First-principles data

Calculations on selenium dioxide (#135) (-3% biaxial strain in the (001) plane, other dimensions held) with rVV10 (remark: without LO-TO splitting) yield an ω_max(Γ) of 868 cm^-1. Calculations on VAgSi2 (P4/mmm) with DFT-PBEsol (remark: without LO-TO splitting) yield an ω_max(Γ) of 357 cm^-1. With DFT-PBEsol, we obtain for copper zirconium phosphide (Cu2ZrP2) (#164) (on the lattice of Cu2ZrAs2) (remark: without LO-TO splitting) an ω_max(Γ) of 295 cm^-1. With DFT-PBEsol, we obtain for rubidium silver rhodium hydride (Rb2AgRhH6) (#164) (-4.5% biaxial strain in the (0001) plane) (remark: without LO-TO splitting) an ω_max(Γ) of 1838 cm^-1. Calculations on tin sulfide (Sn4S5) (#87) (+1.2% biaxial strain in the (110) plane) with DFT (r2SCAN) (remark: without LO-TO splitting) yield an ω_max(Γ) of 210 cm^-1. Calculations on palladium monogermanide (#198) (on the lattice of NiGe) with SevenNet-0 (machine-learned potential) (remark: without LO-TO splitting) yield an ω_max(Γ) of 288 cm^-1. With DFT-PBEsol, we obtain for Cd3In (Pm-3m) (remark: without LO-TO splitting) an ω_max(Γ) of 122 cm^-1. With PET-OMat-S+D3(BJ) (machine-learned potential), we obtain for magnesium cadmium zinc sulfide (Mg3Cd2ZnS6) (#156) (remark: without LO-TO splitting) an ω_max(Γ) of 394 cm^-1. In the lab, unstrained LiO (P63/mmc) shows a highest zone-centre phonon of 790 cm⁻¹ (powder, Raman). With BLYP, we obtain for lithium peroxide (#136) (+1.6% uniaxial strain along [100]) (remark: without LO-TO splitting) an ω_max(Γ) of 811 cm^-1. With SevenNet-0 (machine-learned potential), we obtain for the Mn-Pt-Ni compound MnPt2Ni2 (#12) (remark: not the ground state; without LO-TO splitting) an ω_max(Γ) of 226 cm^-1. In experiments on unstrained CuGeO3 (Pmma), the highest zone-centre phonon is 879 cm⁻¹ (Raman scattering). Calculations on orthorhombic copper germanate (-1.5% uniaxial strain along [010]) with CHGNet 0.3.0+D3(BJ) (machine-learned potential) (remark: not the ground state; without LO-TO splitting) yield an ω_max(Γ) of 702 cm^-1. With MACE-MPA-0 (machine-learned potential), we obtain for MgNOY (#26) (remark: without LO-TO splitting) an ω_max(Γ) of 514 cm^-1. Calculations on kesterite-type Cu2GeTe4Zn with DFT (LDA) (remark: without LO-TO splitting) yield an ω_max(Γ) of 214 cm^-1. When unstrained InSe (gamma (layered), R3m) is measured, the highest zone-centre phonon is 227 cm⁻¹ (Raman). With DFT (r2SCAN), we obtain for B1 indium monoselenide (+2.25% biaxial strain in the (001) plane, other dimensions held) (remark: without LO-TO splitting) an ω_max(Γ) of 96 cm^-1. Calculations on orthorhombic PtSi (Pnma) (+1% uniaxial strain along [001]) with DFT (r2SCAN) (remark: without LO-TO splitting) yield an ω_max(Γ) of 408 cm^-1. With hybrid DFT (HSE06), we obtain for Br2Cl4Cs2Pb (#139) (remark: without LO-TO splitting) an ω_max(Γ) of 251 cm^-1. Calculations on silver zirconium chloride (Ag2ZrCl6) (#148) (+2% biaxial strain in the (0001) plane, other dimensions held) with rVV10 (remark: without LO-TO splitting) yield an ω_max(Γ) of 307 cm^-1. With r2SCAN+D3(BJ), we obtain for AuK3SSe (#161) (remark: without LO-TO splitting) an ω_max(Γ) of 343 cm^-1. Calculations on the Mg-Ti compound MgTi5 (#187) (at 5 GPa) with PET-OMAD-S (machine-learned potential) (remark: without LO-TO splitting) yield an ω_max(Γ) of 309 cm^-1. Experimentally, MoS2 (P63/mmc) at ambient pressure has a highest zone-centre phonon of 470 cm⁻¹ (300 K, infrared reflectivity). Calculations on 3R-molybdenum disulfide (#160) (at 4 GPa) with optPBE-vdW (remark: without LO-TO splitting) yield an ω_max(Γ) of 456 cm^-1. Calculations on CdCl6KSb (#149) (-3% biaxial strain in the (0001) plane, other dimensions held) with SevenNet-0+D3(BJ) (machine-learned potential) (remark: without LO-TO splitting) yield an ω_max(Γ) of 260 cm^-1. Calculations on ordered KNa0.5Li0.5Te (#115) with DFT-PBEsol (remark: without LO-TO splitting) yield an ω_max(Γ) of 260 cm^-1. Calculations on lanthanum lutetium sulfide (LaLuS2) (#123) with HISS (remark: without LO-TO splitting) yield an ω_max(Γ) of 327 cm^-1. With SevenNet-l3i5+D3(BJ) (machine-learned potential), we obtain for ordered W0.25Mo0.75SeTe (#156) (+3.38% shear strain between [1-100] and [11-20]) (remark: without LO-TO splitting) an ω_max(Γ) of 327 cm^-1.